First-principles data

| crystal | space group | case | method | remark | result | measured |
|---|---|---|---|---|---|---|
| Al$_{2}$Bi$_{2}$Cu$_{2}$S$_{3}$Cl$_{8}$ | P6$_{3}$/m, no. 176 | nanosheet, 1 layer | vdW-DF-C09 | - | conduction-band effective mass 0.60 m0 | - |
| Bi2Te3 | R-3m | sheet, 2 layers | HSE06 | - | ionisation energy 5.22 eV | Bi2Te3 (R-3m): ionisation energy = 5.3 eV (photoemission threshold) |
| TiNbC (titanium niobium carbide) | P3m1, no. 156 | - | PET-OMAD-S (machine-learned potential) | doubtful: the cell is unstable against strain in DFT | G$_{H}$ 71.25 GPa; VRH-averaged elastic modulus E 186.6 GPa; stiffness matrix element C11 344.3 GPa; stiffness matrix element C12 85.00 GPa; stiffness matrix element C13 83.56 GPa; stiffness matrix element C33 283.0 GPa | - |
| BiSb3SeS3Te2 | - | sheet | PBE | - | average nearest-neighbor distance 2.721 Å; thickness between the outermost atoms 7.278 Å; a-axis length 4.091 Å; lattice parameter b 7.194 Å; average distance from Se to its 3 nearest neighbors 2.866 Å; average distance from S to its 3 nearest neighbors 2.735 Å | - |
| C15 Pt$_{2}$La | Fd$\bar{3}$m, no. 227 | - | PET-OMat-S (machine-learned potential) | - | E$_{form}$ -1.08 eV/atom | - |
| Zn2SSe | P-4m2 | neutral Se vacancy, under -1% of biaxial strain in the (001) plane, 32-atom cell, from the pure elements | PBEsol | doubtful: it includes the strain energy of another functional's geometry | defect formation enthalpy ΔH$_{f}$ 3.62 eV | - |
| (010) Ga$_{2}$In$_{2}$PAs$_{3}$ surface | Cm, no. 8 | 6.2 Å film | PW91 | - | calculated E$_{g}$ 0.39 eV | - |
| Sn$_{4}$As$_{3}$ (tin arsenide) | R$\bar{3}$m, no. 166 | neutral Sn$_{i}$ defect, 28-atom cell | PBEsol | doubtful | average DOS within approximately ±0.4 eV of the Fermi level 0.318 states/eV per atom | - |
| Zr$_{2}$AgCuSi$_{4}$ (zirconium silver copper silicide) | P$\bar{4}$m2, no. 115 | Cd$_{Ag}$ defect, 1 in 4 | PBEsol | - | average DOS within approximately ±0.4 eV of the Fermi level 0.314 states/eV per atom | - |
| Heusler InAg$_{2}$Li | - | - | vdW-DF-C09 | - | average DOS within approximately ±0.4 eV of the Fermi level 0.283 states/eV per atom | - |
| TaRuCoAl intermetallic | P4mm, no. 99 | Au$_{Ru}$ defect, 1 in 8 | PBEsol | - | average DOS within approximately ±0.4 eV of the Fermi level 0.656 states/eV per atom | - |
| (100) monoclinic NiNaO$_{2}$ surface | - | 5.0 Å film | PBEsol | - | average nearest-neighbor distance 1.926 Å; vertical distance between the film's topmost and bottommost nuclei 4.963 Å; shortest interatomic distance d$_{min}$ 1.813 Å | - |
| BaCP2 | R-3m | (10-10) surface, 4.5 Å film | HSE06@PBE | - | calculated E$_{g}$ 1.96 eV | - |
| Al$_{5}$As$_{4}$Sb | I$\bar{4}$, no. 82 | Te$_{Sb}$ defect, 1 in 4 | PBE | - | a-axis length 9.207 Å; cell parameter along the c axis 5.838 Å; mean dopant-site bond length (CN = 4) 2.747 Å; relative change in volume per atom -0.088 % | - |
| TaWB2 | R-3m | neutral B vacancy, 28-atom cell, from the pure elements | PET-MAD-S 1.6 (machine-learned potential) | - | defect formation enthalpy ΔH$_{f}$ 0.53 eV | - |
| (0001) 4H-Ge surface | - | 20.0 Å film, hydrogen-capped | rSCAN | - | ionisation energy 4.39 eV | - |
| Al2CTe | R3m | - | PET-OMat-S (machine-learned potential) | - | volume 19.4 Å³ per atom | - |
| (110) B2 FeCo surface | Pm$\bar{3}$m, no. 221 | 5.9 Å film | PBEsol | - | workfunction 4.96 eV | - |
| Lu2CoGa8 | P4/mmm | Al substituting for Ga (site 1 of 3), 6.25% Al | r²SCAN | - | average DOS within approximately ±0.4 eV of the Fermi level 0.301 states/eV per atom | - |
| Sn$_{2}$SiGeO$_{8}$ | C2, no. 5 | - | PW91 | doubtful: it includes the strain energy of another functional's geometry | E$_{form}$ -1.81 eV/atom | - |
| TaTiRu$_{2}$ intermetallic | P4/mmm, no. 123 | (110)-oriented surface, 4.4 Å film | PBE | - | workfunction 4.29 eV | - |
| NbFeSb (niobium iron antimonide) | F$\bar{4}$3m, no. 216 | - | r²SCAN | - | a-axis length 5.924 Å | a = 5.956 Å (300 K, powder XRD) |
| ε-GaSe | - | nanosheet, 3 layers | PBE+D3(BJ) | - | cleaving energy 0.31 J m-2 | - |
| K$_{2}$S$_{3}$ (potassium sulfide) | Cmc2$_{1}$, no. 36 | - | PBE0@PBE | - | calculated E$_{g}$^dir 3.083 eV | - |